Computed values

Hf3FeRu4 in P4/mmm by DFT-r2SCAN -> stiffness matrix element C11 385 GPa, stiffness matrix element C12 127 GPa, stiffness matrix element C13 121 GPa, stiffness matrix element C33 392 GPa, stiffness matrix element C44 88.1 GPa, stiffness matrix element C66 95.7 GPa
Ba3Pt2Sn4 in C2/m by DFT-r2SCAN -> avg. Bader charge (Ba) 1.32 e, avg. Bader charge (Pt) -1.32 e, avg. Bader charge (Sn) -0.33 e
Fe3Ni in P4/mmm by DFT-r2SCAN -> Fe 3d partial density of states at the Fermi level per eV per Fe atom 0.52, Ni 3d partial density of states at the Fermi level per eV per Ni atom 1.06
Ba2Pd2Au in Immm by DFT-r2SCAN -> stiffness matrix element C11 93.3 GPa, stiffness matrix element C12 51.7 GPa, stiffness matrix element C13 35.0 GPa, stiffness matrix element C22 79.6 GPa, stiffness matrix element C23 34.3 GPa, stiffness matrix element C33 80.1 GPa
CsYTeSe in R3m by r²SCAN+rVV10 -> in-plane (ab) electron effective mass 0.43 mₑ, electron effective mass along [001] 1.1 mₑ
Ca2In2Bi3 in C2/m by r²SCAN+rVV10 -> Ca 3d partial density of states at the Fermi level per eV per Ca atom 0.053, In 5s partial density of states at the Fermi level per eV per In atom 0.21, In 5p partial density of states at the Fermi level per eV per In atom 0.16, Bi 6s partial density of states at the Fermi level per eV per Bi atom 0.019, Bi 6p partial density of states at the Fermi level per eV per Bi atom 0.19
Na2CaMgSb2 in Pmc21 by r²SCAN+rVV10 -> energy offset between the first and second valence bands 0.11 eV
Ra2PuS6 in P42/nmc by r²SCAN+rVV10 shifted to the HSE06 gap -> computed onset energy in excess of the band gap Eg 0.01 eV, photon energy hν at the 10 per micron onset of direct absorption 1.76 eV, α_direct at λ = 589 nm 15 per μm, limiting efficiency of a 0.5-micrometre-thick solar cell based on the direct absorption spectrum 30.8 %
AgIn6Ga2 in C2/m by DFT-r2SCAN -> electronic density of states at the Fermi level N(EF) 0.36 per eV per atom
Fe2Al3 in I4/mmm by DFT-r2SCAN -> rigidity modulus 101 GPa, Young's modulus 238 GPa, Poisson's coefficient ν 0.18, ρ_calc 5.15 g/cm3, K 124 GPa, universal elastic anisotropy index 0.52
HfRhIrCu in Pmmm by DFT-r2SCAN -> Cu 3d orbital occupancy per atom 9.6, barycentre of the filled part of the Cu 3d band referenced to the Fermi energy -2.85 eV
NaGdHgF6 in P3 by DFT-r2SCAN -> CBM effective mass 0.67 mₑ
Hg3OCl4 in P213 by DFT-r2SCAN -> mean atomic volume 25 Å³/atom; vs experiment: volume = 24.81 Å³/atom (diffraction)
Nb6MnCu in I4/mmm by DFT-r2SCAN -> largest on-site spin moment (sphere-integrated) 3.33 μB
PdAuIn4 in P4/mmm by DFT-r2SCAN -> ε1 at 633 nm -6.2, absorptive part ε2 of the complex permittivity for 633 nm light 16
SrMg9Pt2 in I41/amd by DFT-r2SCAN -> L* 88, CIELAB red-green coordinate a* -1, b* 5, C*ab 5
C10H14B2Cl4N2O4Pd in P-1 by r²SCAN+rVV10 shifted to the HSE06 gap -> index of refraction at 589 nm along a principal axis tilted 23° from b 1.64, n(589 nm) at 36° from c 1.90, refractive index at 589 nm in a direction 28° from the a axis 1.92
MgHf2In5 in Pbam by DFT-r2SCAN -> ratio of absorption cross-section to particle volume for a small sphere suspended in water at wavelengths of 400 to 700 nm 13 μm²/μm³, ratio of absorption cross-section to particle volume for a small sphere suspended in water at wavelengths of 700 to 1350 nm 6.1 μm²/μm³
C5H3ClN2O2 in P21/c by r²SCAN+rVV10 shifted to the HSE06 gap -> n∞ 1.84, electronic dielectric constant 3.37, refractive index at a wavelength of 589 nm 1.90, Δn (long-wavelength limit) 0.404, birefringence value (Δn) at λ = 589 nm 0.453, Abbe no. 17
Y4IrCl5 in C2/m by r²SCAN+rVV10 -> magnetisation μ0M 0.035 T, electron spin polarisation at εF -74 %
Ce2TaMoN6 in P21/c by DFT-r2SCAN -> L* 72, CIELAB red-green coordinate a* -1, b* 4, C*ab 4
Sr3In in P4/mmm by DFT-r2SCAN -> ε1 at 633 nm -7.2, absorptive part ε2 of the complex permittivity for 633 nm light 5.5
Sc8TiGa2 in C2/m by DFT-r2SCAN -> total magnetic moment per atom 0.0 μ_B/atom
Y2Ni2Te in P-6m2 by DFT-r2SCAN -> imaginary part of the interband dielectric function at 0.5 eV 9.9, imaginary part of the interband dielectric function at 0.75 eV 13, imaginary part of the interband dielectric function at 1 eV 19, imaginary part of the interband dielectric function at 1.25 eV 24, imaginary part of the interband dielectric function at 1.5 eV 19, imaginary part of the interband dielectric function at 2 eV 12